Calculated properties

Compound	Symmetry	observed	Functional	Result
gallium aluminum phosphide GaAl2P3	Cc, No. 9	-	r2SCANh	calculated smallest direct gap 2.73 eV; calculated band-gap energy (incl. SOC) 2.36 eV; ρ 2.94 g cm⁻³; signed distance to the hull of all other phases (positive above) 4 meV atom⁻¹
perovskite CaZrS3	Pnma	-	r2SCAN	calculated smallest direct gap 1.55 eV
scheelite-type scandium orthovanadate	-	ScVO4 (I41/amd): optical gap 3.49 eV (77 K, lowest band of the luminescence excitation spectrum)	HSE06	calculated smallest direct gap 3.98 eV
MgZnSi2P4	I-4	-	HSE06	calculated smallest direct gap 1.99 eV
ZnInAsSe	R3m, No. 160	-	HSE06+D3	calculated smallest direct gap 1.11 eV; ρ 5.56 g cm⁻³; signed distance to the hull of all other phases (positive above) 50 meV atom⁻¹
indium gallium antimonide InGa2Sb3	Cc, No. 9	-	HSE06	calculated smallest direct gap 0.65 eV
zinc beryllium telluride Zn3BeTe4	P-43m, No. 215	-	HSE06	calculated smallest direct gap 2.81 eV; calculated band-gap energy (incl. SOC) 2.47 eV
Sr3WO6	P21/c	-	r2SCANh	calculated smallest direct gap 4.55 eV; calculated band-gap energy (incl. SOC) 4.31 eV; ρ 6.15 g cm⁻³; signed distance to the hull of all other phases (positive above) 6 meV atom⁻¹
Ca2Si3O8	C2/m, No. 12	-	r2SCAN	calculated smallest direct gap 5.50 eV
Cd3BeO4	I-42m	-	HSE06	calculated smallest direct gap 1.78 eV
pyrochlore Lu2Mn2O7	-	-	HSE06	calculated smallest direct gap 2.80 eV
Be(OH)2	P212121	density 1.92 g/cm³ (behoite (β))	HSE06+D3	calculated smallest direct gap 7.69 eV; ρ 2.02 g cm⁻³; signed distance to the hull of all other phases (positive above) 21 meV atom⁻¹
silver indium gallium telluride Ag2InGaTe4	I-4, No. 82	AgGa0.5In0.5Te2 (alloy, I-42d): band gap 1.14 eV (film, optical absorption)	HSEsol	calculated smallest direct gap 1.10 eV; ρ 6.05 g cm⁻³; signed distance to the hull of all other phases (positive above) 1 meV atom⁻¹
strontium calcium arsenide Sr2CaAs2	Ibam, No. 72	-	HSE06	calculated smallest direct gap 1.92 eV
Mg5CdS6	C2/m	-	HSE06	calculated smallest direct gap 3.08 eV; ρ 3.27 g cm⁻³; signed distance to the hull of all other phases (positive above) 35 meV atom⁻¹
cadmium gallium oxide spinel	-	band gap 3.5 eV (powder, diffuse reflectance)	HSE06	calculated smallest direct gap 3.50 eV